AlTlHfP2 (P-4m2, No. 115); DFT (PBEsol); mean atomic volume 24.6 Å³/atom
zinc-blende GaN (F-43m), +2.4% biaxial strain in the (110) plane; Tersoff (force field); mean atomic volume 11.7 Å³/atom; vs experiment: unstrained GaN (P63mc): volume = 11.52 Å³/atom (diffraction)
MoWS2Se2 (P-6m2); PBE+D3(BJ); formation enthalpy -0.81 eV per atom
Al3Zr4 (P6/mmm, No. 191), +2.4% biaxial strain in the (0001) plane; EAM (force field) (remark: doubtful: it relaxed to a cell whose proportions differ from the given one's by over 8%); mean atomic volume 21.1 Å³/atom
ZrNb (P21/m); vdW-DF; computed Eg 0.00 eV
AlGaIn4P6 (Cm, No. 8), +1.5% uniaxial strain along [100]; rVV10; harmonic mean of the directional hole effective masses 0.165 mₑ
Cu4Ag2Ni (I4mm, No. 107), at 12 GPa; PET-OMat-S (machine-learned potential); mean atomic volume 12.4 Å³/atom
Al3Ni3MoTi (R3m, No. 160); DFT (PBEsol); density 6.361 g cm⁻³; mean nearest-neighbour distance 2.462 angstrom; unit-cell edge length a 4.134 angstrom; c-axis lattice parameter 21.21 angstrom; mean distance between the molybdenum site and the 14 closest atoms 2.756 angstrom
In2O (Pn-3m); DFT (PBE); N(E) within ~0.2 eV of EF 0.552 states/eV per atom
ZnKP (P63/mmc, No. 194), +1% biaxial strain in the (0001) plane; PBE+D4 (remark: without LO-TO splitting); highest phonon wavenumber at q = 0 (without LO–TO splitting) 324 cm^-1
1T-stannic selenide, +1% biaxial strain in the (0001) plane; r²SCAN+rVV10; strain energy per atom 1.986 meV per atom; avg. in-plane stress (+ = tension) 1.230 GPa
GaInN2 (P3m1, No. 156), -1.2% uniaxial strain along [1-100]; PET-MAD-S 1.6 (machine-learned potential); strain energy per atom 1.300 meV per atom; uniaxial stress (tension positive) -2.490 GPa